Crystal	Symmetry	Case	Method	Result	lab value
WMoSe₄	P6̄m2	carriers: holes	a thermal average over PBEsol's bands (fitted to HSE06's)	hole conductivity effective mass (HSE06 bands) 0.750 m_0	-
Y₆Bi₅Te₇	C222	compare: mixture	LDA against the same mixture	E(compound) − E(competing-phase mixture) in DFT-LDA 4 meV per atom	-
LaTi(BO₃)₂	P1̄	-	r2SCAN+U	V/N 11.5 Å^3/atom	-
NbW₃	R3̄m	-	r2SCAN	current spin polarization P (majority minus minority) 0.00 %; lowest Drude plasma frequency in any crystal direction 6.71 eV; largest plasma energy ħω_p along any direction 6.92 eV; ρλ figure of merit 9.7 10⁻¹⁶ Ω m²; best-axis ρλ product 9.2 10⁻¹⁶ Ω m²; resistivity scaling figure of merit ρ_0 × λ (worst axis) 10.0 10⁻¹⁶ Ω m²	-
sillenite-type bismuth silicon oxide	-	-	r2SCANh	ε_∞ 5.34; min ω_opt(Γ) 40 cm-1; ω_max(Γ) with LO–TO splitting 862 cm-1	electronic permittivity = 5.7 (long-wavelength limit of the refractive index squared)
In₂AsP	P3m1	-	r2SCAN+rVV10	net spin moment 0.00 μ_B/atom	-
B₂O₃ (boron oxide)	Cmcm	-	r2SCAN	E_form -2.51 eV/atom	B2O3 (hexagonal, P3121): formation enthalpy = -1273.5 kJ/mol (298 K)
Pb₄MgS₅	R3̄m	-	HSE06	calculated direct band gap 1.05 eV; calculated fundamental gap including spin–orbit effects 0.33 eV	-